- LaRuCoAs2 (space group I-4m2): LDA mean atomic volume 17.5 Å³/atom
- hcp rhenium: PBEsol mean atomic volume 14.6 Å³/atom [measured: volume 14.71 Å³/atom (diffraction)]
- HfTiSi (space group P-62m): r²SCAN mean atomic volume 17.1 Å³/atom
- LiCdSBr (space group P3m1): PBEsol mean atomic volume 24.9 Å³/atom